Simulation summary

formula & symmetry & system & measured & method & remark & result \\
\hline
Ca$_{24}$MnRu$_5$O$_{36}$ & P$\bar{3}$, #147 & - & - & r²SCAN & - & bulk modulus 121 GPa \\
Ni$_4$Pt$_5$ & C2/m, #12 & (11$\bar{3}$) face & - & r2SCAN+rVV10 & - & surface energy 2.1 J/m² \\
MnP-type NiSi & Pnma & (011) surface & - & r²SCAN & - & adsorption energy of whole H2O in r2SCAN -0.48 eV \\
orthorhombic SmVO$_3$ & - & (121) face & - & r2SCAN+U & with the H2O split & adsorption energy of H2O on a metal or metalloid ion -1.82 eV; adsorption energy of CO on a metal or metalloid ion less that of H2O 0.92 eV \\
V$_3$S$_4$ (trivanadium tetrasulfide) & P6$_3$/m, #176 & - & - & GGA-PBEsol & - & magnetic moment 0.0 μB per atom \\
LaB$_2$O$_4$Cl & P$\bar{1}$, #2 & - & volume 13.53 Å³/atom (diffraction) & r²SCAN & - & volume 14 Å³ per atom \\
K$_2$ZnGeO$_4$ & Pca2$_1$, #29 & (010) face & - & r²SCAN & - & surface energy 0.7 J/m² \\
rhabdophane-type neodymium phosphate & - & Cu interstitial (Cu$_\text{i}$) & - & r²SCAN & in a cell of 18 atoms & binding energy of one added Cu atom -3.19 eV; volume that one added Cu atom takes up -7.6 Å³ \\
Mn5Si3-type Y$_5$Si$_3$ & - & - & - & r2SCAN+rVV10 & - & volume 25 Å³ per atom \\
YSbS$_3$ & P2$_1$/c, #14 & - & - & G0W0 with spin-orbit coupling & - & calculated band gap 2.3 eV \\
DyTiSi & P4/nmm, #129 & (001) face & - & r²SCAN & - & work function 2.8 eV \\
Ti$_3$N$_2$ & Immm, #71 & (105) face & - & r2SCAN+rVV10 & - & work function 3.2 eV \\
Ti$_5$VC$_3$ & C2/m, #12 & - & - & r²SCAN & - & shear modulus 92 GPa; Young's modulus 230 GPa \\
monticellite (calcium magnesium orthosilicate) & - & In-for-Mg substitution (In$_\text{Mg}$) & - & the study of a defect in HSE06 (with r2SCAN's lattice and size correction) & - & defect's donor level by HSE06, below the conduction-band bottom 1.50 eV; defect's acceptor level by HSE06, above the valence-band top 5.03 eV; defect's deepest level by HSE06, from the nearer band edge 1.50 eV \\
CuInSeS & I2$_1$2$_1$2$_1$, #24 & - & CuInSeS (alloy, I-42d): band gap 1.2 eV & r²SCAN & - & calculated least direct gap 0.19 eV \\
Er4SiTe3 & Cmmm & - & - & r²SCAN & - & bulk modulus 68 GPa \\
HgGaSbTe & P222$_1$, #17 & - & - & r2SCAN+rVV10 & - & volume 32 Å³ per atom \\
Zr$_2$RhAu$_3$ & P4/mmm, #123 & - & - & r²SCAN & - & calculated band gap 0.0 eV \\
TbCuGa$_2$ & Cmcm, #63 & - & - & r²SCAN & - & density 8.55 g/cm³; energy above competing phases 37 meV/atom; states at Fermi level 0.40 per eV per atom \\
Y$_2$SiTe & R$\bar{3}$m, #166 & - & - & r²SCAN & - & density 5.02 g/cm³; energy above competing phases 11 meV/atom; cohesive energy 5.09 eV/atom; states at Fermi level 0.11 per eV per atom \\
Ir2S7 & P21/m & neutral S vacancy & - & r2SCAN+rVV10 & - & change of the net moment by a vacancy 0.00 μB \\
CaZrV$_2$O$_8$ & C2/c, #15 & - & - & r2SCAN+rVV10 & - & shear modulus 49 GPa; Young's modulus 131 GPa \\
Sm$_3$AuO$_6$ & P$\bar{1}$, #2 & - & - & r²SCAN & - & formation energy -2.9 eV per atom \\
ZrRhGe & Pnma, #62 & (101) face & - & r²SCAN & - & adsorption energy of whole H2 in r2SCAN -0.32 eV \\
Sr$_2$Cu$_3$ & Cmcm, #63 & - & - & r²SCAN & - & shear modulus 18 GPa; Young's modulus 46 GPa \\
Nb$_2$Ni$_7$ & C2/m, #12 & - & - & r²SCAN & - & bulk modulus 236 GPa \\
BaMg$_6$Zn$_4$ & P$\bar{6}$m2, #187 & - & - & r²SCAN & - & density 3.79 g/cm³; energy above competing phases 7 meV/atom; cohesive energy 1.80 eV/atom; states at Fermi level 0.38 per eV per atom \\
double perovskite Ba$_2$MgMoO$_6$ & - & pH: 7 & - & a Pourbaix diagram (r2SCAN, with tabulated energies of ions and oxides) & - & driving force to decompose in water at pH 7 and 1.23 V 0.24 eV per atom; share of its atoms other than O and H that dissolve or leave as gas at pH 7 and 1.23 V 100 %; volume of the solids with oxygen that it turns into at pH 7 and 1.23 V, over its own 0.0 \\
trigonal GST-147 & - & (0001) face & - & r²SCAN & - & surface energy 0.0 J/m² \\
Al$_{15}$Ge$_{16}$WO$_{48}$ & P312, #149 & - & - & r²SCAN & - & shear modulus 72 GPa; Young's modulus 185 GPa \\
HoAgTe2 & P-421m & - & - & HSE06 with spin-orbit coupling where it matters, averaged at 300 K, over all directions & without spin-orbit coupling & mean hole mass in HSE06 0.41 mₑ \\
B1 zirconium carbide & - & ISPIN = 1 & ZrC (Fm-3m): volume 12.98 Å³/atom (298 K, diffraction) & r²SCAN & - & volume 13 Å³ per atom \\